Calculated properties

Ti3Zn3N (Fd-3m) was studied in MS-PBEl (remark: doubtful: it includes the strain energy of another functional's geometry), where its ΔEf equals -0.73 eV/atom.

Mn9Fe3Co2Ge2 (Pm) was studied in DFT-PBEsol (remark: doubtful), where its ΔEf equals 0.01 eV/atom.

Within DFT-PBEsol, LaAu2In (P6_3/mmc) is found to have a ΔEf of -0.70 eV/atom.

Be2In4SiGeN8 (Amm2) was studied in DFT-PBEsol, where its ΔEf equals -0.36 eV/atom.

SrCaIr4In4 (Cmmm) was studied in PET-OMAD-S (machine-learned potential), where its ΔEf equals -0.25 eV/atom.

Within TPSS, RbK2Tl3I6 (C2/m) is found to have a ΔEf of -1.16 eV/atom.

Within rVV10, a sheet of TaSnSSe3 (Pm) (1 layer) is found to have a ΔEf of -0.49 eV/atom.

Within DFT-PBEsol, Sc8SeS5 (Immm) is found to have a ΔEf of -1.67 eV/atom.

Within DFT-PBEsol, Cr5Mn (Cmmm) is found to have a ΔEf of 0.01 eV/atom.

MgCdSSe (Pmn21) was studied in SevenNet-l3i5 (machine-learned potential), where its ΔEf equals -0.98 eV/atom.

In4AlN2As3 (R3m) was studied in DFT-r2SCAN, where its ΔEf equals -0.18 eV/atom.

Within vdW-DF-cx, RhCoZnSn (F-43m) is found to have a ΔEf of -0.24 eV/atom.

Within DFT-PBEsol, MgAl2SnAs4 (I-42m) is found to have a ΔEf of -0.34 eV/atom.

Within WC, La2MoO6 (I4_1/acd) (remark: doubtful: it includes the strain energy of another functional's geometry) is found to have a ΔEf of -3.14 eV/atom.

Sc4ZrTaCo6 (I4/mmm) was studied in DFT-PBEsol, where its ΔEf equals -0.33 eV/atom.

Mn8Si (I4/mmm) was studied in SevenNet-l3i5 (machine-learned potential), where its ΔEf equals -0.08 eV/atom.

HfScZr6Sb4P4 (Cm) was studied in r²SCAN+SOC (remark: doubtful: it includes the strain energy of another functional's geometry), where its ΔEf equals -1.28 eV/atom.

Pd6Cu2Ge (P-62m) was studied in DFT-PBEsol, where its ΔEf equals -0.22 eV/atom.

A sheet of Pt3TiTeSe7 (Cm) (1 layer) was studied in MACE-MPA-0 (machine-learned potential) (remark: doubtful: it includes the strain energy of another functional's geometry), where its ΔEf equals -0.47 eV/atom.

Mn2CoCu3Ni2 (Fmmm) was studied in BEEF-vdW, where its ΔEf equals 0.00 eV/atom.

Within DFT-PBEsol, Ti5PtZn2 (I4/mmm) is found to have a ΔEf of -0.35 eV/atom.

Within PBEsol+D3(BJ), Al2InGaN4 (Cm) (remark: doubtful: it includes the strain energy of another functional's geometry) is found to have a ΔEf of -1.09 eV/atom.

Within r²SCAN+SOC, Ta7Ir6 (R-3m) (remark: doubtful: it includes the strain energy of another functional's geometry) is found to have a ΔEf of -0.59 eV/atom.

Within BLYP, CsRbPdH4 (P-4n2) is found to have a ΔEf of -0.45 eV/atom.

RuPdZnGa (F-43m) was studied in DFT-r2SCAN, where its ΔEf equals -0.42 eV/atom.

Within DFT-HSE06, Nb4SnC2S (P-6m2) (remark: doubtful: it includes the strain energy of another functional's geometry) is found to have a ΔEf of -0.77 eV/atom.

BaSbP2 (C2/m) was studied in DFT-r2SCAN, where its ΔEf equals -0.72 eV/atom.

Within DFT-r2SCAN, magnesium metasilicate post-perovskite is found to have a ΔEf of -2.87 eV/atom. As measured, MgSiO3 (enstatite, Pbca) has a formation enthalpy of -1547.8 kJ/mol (298 K).

B2 OsAl was studied in DFT-HSE06 (remark: doubtful: it includes the strain energy of another functional's geometry), where its ΔEf equals -0.45 eV/atom. Experiment gives OsAl (Pm-3m) a formation enthalpy of -77 kJ/mol (powder, direct synthesis calorimetry).

Within PET-MAD-S 1.6 (machine-learned potential), chalcopyrite zinc germanium diarsenide (I-42d) is found to have a ΔEf of -0.23 eV/atom. In experiments on it, the formation enthalpy is -73.2 kJ/mol.

Within DFT-PBEsol, ScMn2C2 (Fddd) is found to have a ΔEf of -0.43 eV/atom.

Y6CoSb2 (P-62m) was studied in DFT-r2SCAN, where its ΔEf equals -0.67 eV/atom.